## niobium-doped WS2 containing 30 mol% WSe2, with a dopant concentration of 10^20.55 cm⁻³, after growth in 10^0 bar of hydrogen at 1100 °C and anion share 0.8
HSE06 defect energies with mass action results
remark: hydrogen from H2 or its compound with the anion, whichever gives it the lower chemical potential
log10 hole carrier concentration (cm-3): 20.55
log₁₀(solubility/cm⁻³): 20.74
solute supersaturation Δμ: -0.129 eV

## F–Si(NH)–NH–Si(O)–CN dimers
DFT-PBE results
sum of the strain and steric energies: 1.74 eV per dimer
IE: 6.72 eV

## Na9(N3)Cl8 (C2/m)
DFT (r2SCAN) results
ρ: 2.12 g/cm3
cohesive energy E_c: 3.39 eV per atom

## MgTl (#166)
DFT (r2SCAN) results
net spin moment: 0.00 Bohr magnetons per atom

## WOSe2 (P4/mbm), (110) surface, another cut
r2SCAN+rVV10 results
E_surf: 0.76 J/m^2

## Ni2In2Bi (#164)
DFT (r2SCAN) results
formation energy from the elements: -0.12 eV per atom

## Si–NH–Si(NH) dimer functionalized with HO– (left) and –OCH3 (right) at −2% applied strain
VASP (PBE, half hole) results
O 1s core-level shift: -0.15 eV
Si 2p XPS shift of the right-hand atom: 1.81 eV

## LiSrHfPd (P4/nmm), (001) surface
RPBE results
RPBE-calculated nitrogen adsorption energy ΔE_N*: -0.94 eV

## GaAs–AlAs mixed crystal with 35% AlAs and Be impurities at a density of 10^17.55 cm⁻³ (growth conditions: 600 °C, anion share 0.42)
Our DFT code (r2SCAN) results
log10 hole carrier concentration (cm-3): 17.49
acceptor ionization energy: 0.0334 eV
solute supersaturation Δμ: -0.728 eV

## Th2H(NH2)N2 (Cm)
r2SCAN+rVV10 results
formation energy from the elements: -1.21 eV per atom

## GaHf5N6 (#166)
DFT (r2SCAN) results
formation energy from the elements: -1.62 eV per atom

## ZnBeTe2 (#31)
hybrid DFT (HSE06) results
computed energy gap: 2.62 eV

## Pt(111) surface under +2% strain at 400 °C and 100 Pa
Our DFT code (PBE) results
lowest energy of exchange with the subsurface layer: 0.00 eV
activation energy for OH + H: 0.28 eV
log₁₀(t_clean/s): -3.92

## Re2Pd2Ag (#139)
DFT (r2SCAN) results
formation energy from the elements: 0.04 eV per atom

## 0.5 µm layer of doped (1 × 10¹⁵/cm³) Al2Ga2As3P
DFT-PBEsol results
mixing enthalpy ΔH_mix relative to the binaries: 16.0 meV/atom

## CaNi2Si2 (I4/mmm)
DFT (r2SCAN) results
formation energy from the elements: -0.65 eV per atom

## LaF3 (P63/mmc)
DFT (r2SCAN) results
formation energy from the elements: -4.49 eV per atom
experimental value: LaF3 (P-3c1): formation enthalpy = -421 kcal/mol (298 K)

## GaAs with 2.3×10¹³ cm⁻³ Ge at +0.6% strain
VASP (PBEsol) results
E_b: 20.5 meV
r.m.s. radius: 4.52 nm
impurity freeze-out temperature: 31.9 K

## YScPd2 (#225)
r2SCAN+rVV10 results
ρ: 7.40 g/cm3
cohesive energy E_c: 5.22 eV per atom
DOS at the Fermi level: 0.586 per eV per atom

## CaMg2Al6O12 (#174)
a hybrid's calculation of manganese's light (HSE06 ΔSCF on r2SCAN+U's structure, scaled to measurement) results
E_em(Mn²⁺): 1.54 eV

## zinc-doped GaSe with a dopant concentration of 10^17.5 cm⁻³, grown at 700 °C and anion share 1
Our DFT code (r2SCAN) results
log10 hole carrier concentration (cm-3): 16.94
acceptor ionization energy: 0.149 eV
log10 of the compensating charge density in e/cm³: 12.74
solute supersaturation Δμ: -0.0812 eV

## K7Bi9O24 (#6)
DFT (r2SCAN) results
net spin moment: 0.00 Bohr magnetons per atom

## K2ZrF6 (#31)
DFT (r2SCAN) results
formation energy from the elements: -3.67 eV per atom

## BaAgAs (P-6m2)
DFT (r2SCAN) results
ρ: 6.33 g/cm3
energy relative to competing phases: 25 meV/atom
cohesive energy E_c: 3.51 eV per atom
DOS at the Fermi level: 0.00 per eV per atom